According to DFT-PBEsol, MnHfN2 (P3m1) (on the lattice of ZnHfN2) (remark: without LO-TO splitting) has a highest-frequency Γ mode without LO–TO splitting of 584 cm^-1.
At the rVV10 level, TiAs2O6F2 (P-3, trigonal) (remark: without LO-TO splitting) shows a highest-frequency Γ mode without LO–TO splitting of 884 cm^-1.
At the PET-MAD-S 1.6 (machine-learned potential) level, chalcopyrite BeSiN2 (remark: without LO-TO splitting) shows a highest-frequency Γ mode without LO–TO splitting of 909 cm^-1.
According to DFT-HSE06, CuV5 (Cmmm, orthorhombic) (remark: without LO-TO splitting) has a highest-frequency Γ mode without LO–TO splitting of 282 cm^-1.
At the PET-OMat-S (machine-learned potential) level, Ag2BaO2 (I41/amd, tetragonal) (remark: without LO-TO splitting) shows a highest-frequency Γ mode without LO–TO splitting of 500 cm^-1.
At the PET-OMat-S (machine-learned potential) level, RhTa2 (I4/mcm, tetragonal) (remark: without LO-TO splitting) shows a highest-frequency Γ mode without LO–TO splitting of 306 cm^-1.
At the HSE06+D3(BJ) level, ZrOHI (R-3m, rhombohedral) (at 8 GPa) (remark: without LO-TO splitting) shows a highest-frequency Γ mode without LO–TO splitting of 1429 cm^-1.
At the DFT-PBEsol level, CuAuPd (I4mm, tetragonal) (remark: without LO-TO splitting) shows a highest-frequency Γ mode without LO–TO splitting of 217 cm^-1.
According to DFT-PBEsol, Al6P3As2Sb (Pmm2, orthorhombic) (remark: without LO-TO splitting) has a highest-frequency Γ mode without LO–TO splitting of 441 cm^-1.
At the PBE0-1/3 level, Ag2Tl2Rb3CsTe4 (Pm, monoclinic) (remark: without LO-TO splitting) shows a highest-frequency Γ mode without LO–TO splitting of 138 cm^-1.
At the r²SCAN+D3(BJ)-ATM level, Ca2ZnO3 (Pnma) (remark: without LO-TO splitting) shows a highest-frequency Γ mode without LO–TO splitting of 580 cm^-1.
At the PET-MAD-S 1.6 (machine-learned potential) level, Ti3HfC2N2 (Pmmm, orthorhombic) (remark: without LO-TO splitting) shows a highest-frequency Γ mode without LO–TO splitting of 685 cm^-1.
At the SevenNet-0 (machine-learned potential) level, AgLi3I4 (I-42m, tetragonal) (remark: without LO-TO splitting) shows a highest-frequency Γ mode without LO–TO splitting of 273 cm^-1.
At the DFT-PBEsol level, orthorhombic ScLaO3 (Pnma, orthorhombic) (under uniaxial strain of +1.2% in the [010] direction) (remark: without LO-TO splitting) shows a highest-frequency Γ mode without LO–TO splitting of 657 cm^-1.
According to HSE06+D3, InSe (C2/m) (-4.5% uniaxial strain along [001], other dimensions held) (remark: without LO-TO splitting) has a highest-frequency Γ mode without LO–TO splitting of 233 cm^-1. Experimentally, unstrained InSe (gamma (layered), R3m) has a highest zone-centre phonon of 227 cm⁻¹ (Raman).
At the HISS level, ordered Pt2Ge0.5Si0.5 (P4/mmm, tetragonal) (remark: without LO-TO splitting) shows a highest-frequency Γ mode without LO–TO splitting of 389 cm^-1.